Computed values

Crystal, Space group, Case, Theory, Remark, Result, lab value
C4NbV3, No. 25, -, PET-OMat-S (machine-learned potential), -, VRH shear modulus G 49.10 GPa; E_Hill 135.9 GPa; ν_VRH 0.384; aggregate compressional wave velocity V_P 7.212 km/s; transverse acoustic velocity v_T in polycrystalline form 3.135 km/s; Debye temperature derived from elastic moduli 457.8 K, -
Al6NbPt3Ta2, No. 65, -, DFT (PBEsol), -, V/N 15.3 Å3/atom, -
rhombohedral KNbO3, No. 160, "[11-20], [1-100] shear strain component = +3%", DFT (PBEsol), -, calculated minimum direct energy gap 2.879 eV, -
ordered ZnS0.2Se0.8, No. 160, +2.4% equibiaxial strain in (11-20), GW (G₀W₀@PBEsol), -, calculated minimum direct energy gap 2.132 eV, "ZnS0.2Se0.8 (P63mc): band gap = 2.84 eV (nanostructure, UV-vis absorption edge)"
Ca4Co, No. 221, -, DFT-LDA, -, V/N 30.4 Å3/atom, -
LaZn2GaAl, Imm2, -, DFT (r2SCAN), -, density of electronic states g(E) within roughly 0.2 eV on either side of the Fermi level 0.277 states/eV per atom; intraband plasma frequency ω_p (isotropic average) 4.575 eV; ⟨ρλ⟩ (orientational average) 18.34 10⁻¹⁶ Ω m², -
Au3NiSr2Zn4, No. 38, -, r²SCAN+rVV10, -, density of electronic states g(E) within roughly 0.4 eV on either side of the Fermi level 0.452 states/eV per atom; mixing energy relative to SrAu2Zn2 and SrNi2Zn2 in the I4/mmm structure -11.49 meV/atom, -
ordered Mg0.5Cd0.5Se0.5S0.5, No. 109, -, N12-SX, -, calculated energy band gap 1.30 eV, -
AgO4PSr, No. 82, -, PBE0, -, calculated minimum direct energy gap 5.177 eV, -
BiO4V, No. 5, -, PBEsol+U, -, calculated energy band gap 2.96 eV, -
SnSr4Te5, No. 139, -, DFT (PBEsol), doubtful, direction-averaged optical dielectric constant 10.70; orientationally averaged refractive index in the long-wavelength limit 3.271, -
Al5As2N2P, No. 160, -, DFT (PBEsol), -, lowest Γ-point phonon frequency excluding acoustic modes (imaginary reported as negative) 47.94 cm-1, -
ordered Cs0.5K0.5AsO2, No. 5, -, DFT (PBEsol), -, V/N 20.1 Å3/atom, -
AlGa3N3P, No. 156, -, SG4, -, density of electronic states g(E) within roughly 0.2 eV on either side of the Fermi level 0.063 states/eV per atom, -
chalcopyrite CuGaSe2, No. 122, -, DFT (r2SCAN), -, cell parameter a 5.608 angstrom; c-axis lattice parameter 11.10 angstrom; density ρ 5.542 g/cm3; average nearest-neighbor distance 2.414 angstrom; shortest Se–neighbor distance in the first coordination shell 2.408 angstrom; distance from selenium to the furthest atom in its first coordination sphere 2.432 angstrom, "a = 5.612 Å, density = 5.56 g/cm³ (chalcopyrite)"
TiVZn4, F-43m, -, hybrid DFT (HSE06), not the ground state, net magnetization 0.49 μB per atom, -
MgCd2Sn, P4/mmm, on the lattice of MgAg2Sn, SevenNet-l3i5 (machine-learned potential), -, lowest Γ-point phonon frequency excluding acoustic modes (imaginary reported as negative) 65.87 cm-1, -
Ba4SiGeS4Se4, Pm, +0.75% uniaxial strain along [010], DFT (r2SCAN), -, distance from barium to the furthest atom in its first coordination sphere 4.148 angstrom; average Poisson strain -0.191 %, -
Hg3Pb2Te5, No. 119, -, HLE16, -, hole effective mass (harmonic mean over directions) 0.532 m₀, -
C2Cs2Pd, No. 164, -, evGW@r²SCAN, -, calculated minimum direct energy gap 2.896 eV, -
Ba2NaO3, Immm, -, MACE-MPA-0 (machine-learned potential), -, V/N 19.2 Å3/atom, -
ordered LiNbSe1.5S0.5, No. 156, -, MS-PBEl, -, formation energy per atom -1.14 eV atom⁻¹, -
ScAgPtZn, F-43m, -, DFT-LDA, -, V/N 15.6 Å3/atom, -
BaSrCu2S2F2, P4mm, +1.2% shear strain between [110] and [001], DFT (PBEsol), -, static k value 13.5, -
BaMgO2, No. 129, -, DFT-LDA, doubtful: it includes the strain energy of another functional's geometry, formation energy per atom -3.01 eV atom⁻¹, -
LiNbO6Se, No. 146, -, DFT (PBEsol), -, orientationally averaged refractive index in the long-wavelength limit 2.470; signed birefringence (n_ε − n_ω) 0.054, -
CaCdCs2P2, No. 115, -, N12, -, V/N 30.8 Å3/atom, -
Co2P2Zr, No. 164, at a pressure of 1.5 GPa, hybrid DFT (HSE06), -, density of electronic states g(E) within roughly 0.2 eV on either side of the Fermi level 0.459 states/eV per atom, -
CSi, No. 24, at a pressure of 15 GPa, non-SCC DFTB (tight binding), -, V/N 11.2 Å3/atom, CSi (R3m) at ambient pressure: volume = 10.33 Å³/atom (diffraction)
HfZnZr, No. 107, using the ZrTiZn cell parameters, N12, without LO-TO splitting, highest Γ-point phonon frequency 200 cm-1, -
Ga2Zr, No. 191, -, AM05, -, formation energy per atom -0.56 eV atom⁻¹, -
Ba6HfO8, Fm-3m, at 4 GPa, DFT (r2SCAN), without LO-TO splitting, highest Γ-point phonon frequency 571 cm-1, -